Simulation summary

According to r2SCAN, from the optical spectrum, tetragonal Sn2GaNb5 [No. 140] has a Drude plasma frequency of 2.93 eV.

At the r2SCAN, from the optical spectrum level, orthorhombic AuCs2 [No. 63] shows a Drude plasma frequency of 1.65 eV.

At the r2SCAN, from the optical spectrum level, rocksalt hafnium nitride shows a Drude plasma frequency of 9.33 eV. Experimentally, HfN (Fm-3m) has a plasma energy of 8.01 eV (film, 295 K, Drude-Lorentz fit to published optical spectra).

At the r2SCAN, from the optical spectrum level, tetragonal HfLuN2 [No. 141] shows a Drude plasma frequency of 6.67 eV.

According to r2SCAN, from the optical spectrum, orthorhombic Pt3Mg2LiSb3 [No. 44] has a Drude plasma frequency of 6.12 eV.

According to PBEsol, from the optical spectrum, rhombohedral InCu2Ba [No. 166] (wavelength: 555, thickness: 10) has a Drude plasma frequency of 4.89 eV.

According to r2SCAN+rVV10, from the optical spectrum, tetragonal TaSr2O4 [No. 139] has a Drude plasma frequency of 3.11 eV.

At the r2SCAN, from the optical spectrum level, half-Heusler AuLiSb shows a Drude plasma frequency of 6.33 eV.

According to r2SCAN+rVV10, from the optical spectrum, trigonal GaPtSr2Ge2 [No. 156] (wavelength: 633, thickness: 10) has a Drude plasma frequency of 3.46 eV.

At the r2SCAN, from the optical spectrum level, hexagonal GaCuLi [No. 194] shows a Drude plasma frequency of 7.56 eV.

According to r2SCAN, from the optical spectrum, hexagonal Zn2Ca [No. 194] has a Drude plasma frequency of 4.66 eV.

At the r2SCAN, from the optical spectrum level, rhombohedral Zr3LiC2O2 [No. 166] (wavelength: 633, thickness: 10) shows a Drude plasma frequency of 4.06 eV.

At the PBEsol, from the optical spectrum level, orthorhombic PdCa2Sr [No. 63] (wavelength: 532, thickness: 10) shows a Drude plasma frequency of 2.39 eV.

At the r2SCAN, from the optical spectrum level, hexagonal Hg3Li5 [No. 193] shows a Drude plasma frequency of 5.38 eV.

According to r2SCAN+rVV10, from the optical spectrum, rhombohedral PtBa2Rb2 [No. 166] has a Drude plasma frequency of 2.95 eV.

At the PBEsol, from the optical spectrum level, WCrP2 [P63/mmc] (wavelength: 633, thickness: 10) shows a Drude plasma frequency of 4.75 eV.

At the PBEsol, from the optical spectrum level, orthorhombic Al2IrMg [No. 63] (wavelength: 532, thickness: 10) shows a Drude plasma frequency of 5.34 eV.

At the r2SCAN, from the optical spectrum level, MgAl4B [P6/mmm] shows a Drude plasma frequency of 6.18 eV.

According to r2SCAN+D4, from the optical spectrum, tetragonal ThSbTe [No. 129] has a Drude plasma frequency of 4.19 eV.

According to PBEsol, from the optical spectrum, TiReTc [Cmcm] (wavelength: 633, thickness: 10) has a Drude plasma frequency of 5.65 eV.

At the r2SCAN, from the optical spectrum level, orthorhombic ZrScSi3 [No. 59] shows a Drude plasma frequency of 3.22 eV.

According to r2SCAN, from the optical spectrum, tetragonal Pd2TiLi [No. 139] has a Drude plasma frequency of 4.31 eV.

At the r2SCAN, from the optical spectrum level, tetragonal Zn3Pt4Ge5 [No. 115] shows a Drude plasma frequency of 5.41 eV.

At the r2SCAN, from the optical spectrum level, tetragonal Cu10Ba5K3Te16 [No. 99] (wavelength: 555, thickness: 200) shows a Drude plasma frequency of 3.96 eV.